Formula & Space group & Method & Average volume per atom [Å3/atom] & lab value \\
\hline
SrAg4 & Fmmm & PBEsol & 22.3 & - \\
V$_2$CAs$_2$ & R-3m, no. 166 & r2SCAN+D3(BJ) & 14.6 & - \\
TiMo$_2$Si$_2$Ge$_4$ & C2, no. 5 & PET-OMat-S (machine-learned potential) & 14.9 & - \\
Ti4Ru5Sn & P4/mmm & PET-OMat-S (machine-learned potential) & 15.1 & - \\
Sn$_3$S$_4$Se$_2$ & R3, no. 146 & rVV10 & 24.7 & - \\
Sn$_2$Se$_3$ & Pnma, no. 62 & PBEsol & 25.7 & - \\
cubic RuSe$_2$ & - & PET-MAD-S 1.6 (machine-learned potential) & 18.0 & volume = 17.41 Å³/atom (diffraction) \\
H$_3$CdSBr$_3$ & P1, no. 1 & rev-vdW-DF2 & 23.2 & - \\